Se2F (C2/m, No. 12)
functional: LDA
remark: doubtful: the smearing may have much effect on the result
shear modulus (Hill average): 19.91 GPa
Young's modulus (Hill average): 50.89 GPa

ordered Ba0.5Sr0.5GaF5 (Imm2, No. 44)
functional: r2SCAN
remark: doubtful
volume: 15.7 Å³/atom

ordered BeSnP1.5As0.5 (C2, No. 5)
functional: PET-OMAD-S (machine-learned potential)
shear modulus (Hill average): 43.28 GPa
Young's modulus (Hill average): 108.1 GPa
Poisson's ratio (Hill average): 0.248
longitudinal speed of sound in a polycrystal: 5.435 km/s
transverse speed of sound in a polycrystal: 3.144 km/s
elastic Debye temperature: 382.4 K

CsKLaBiSe4 (P2/m, No. 10)
functional: AM05
remark: doubtful
mean electron effective mass: 0.30 m_e

Zr5Se4 (I4/m)
functional: PBEsol
volume: 21.4 Å³/atom

Mg3RuPd2InGa2 (Amm2, No. 38)
functional: PET-MAD-S 1.6 (machine-learned potential)
remark: without LO-TO splitting
highest zone-center phonon frequency: 281 cm-1

NpCo2 (Fd-3m)
functional: LDA
volume: 12.6 Å³/atom
measured: volume 14.56 Å³/atom (diffraction)

MgCuSb (P63/mmc)
functional: vdW-DF-cx
formation energy: -0.06 eV/atom

CaAu2SiSe4 (I222, No. 23)
functional: BLYP
theoretical band gap: 1.54 eV

PbHg2MgTe4 (lead mercury magnesium telluride) (R3m, No. 160)
functional: PET-OMAD-S+D3(BJ) (machine-learned potential)
remark: without LO-TO splitting
highest zone-center phonon frequency: 263 cm-1

CdI2-type NiO2, uniaxially strained by -3% along [0001]
functional: HSE06+D3
theoretical band gap: 2.55 eV

PtCu8 intermetallic (I4/mmm, No. 139)
functional: PET-OMat-S (machine-learned potential)
volume: 12.3 Å³/atom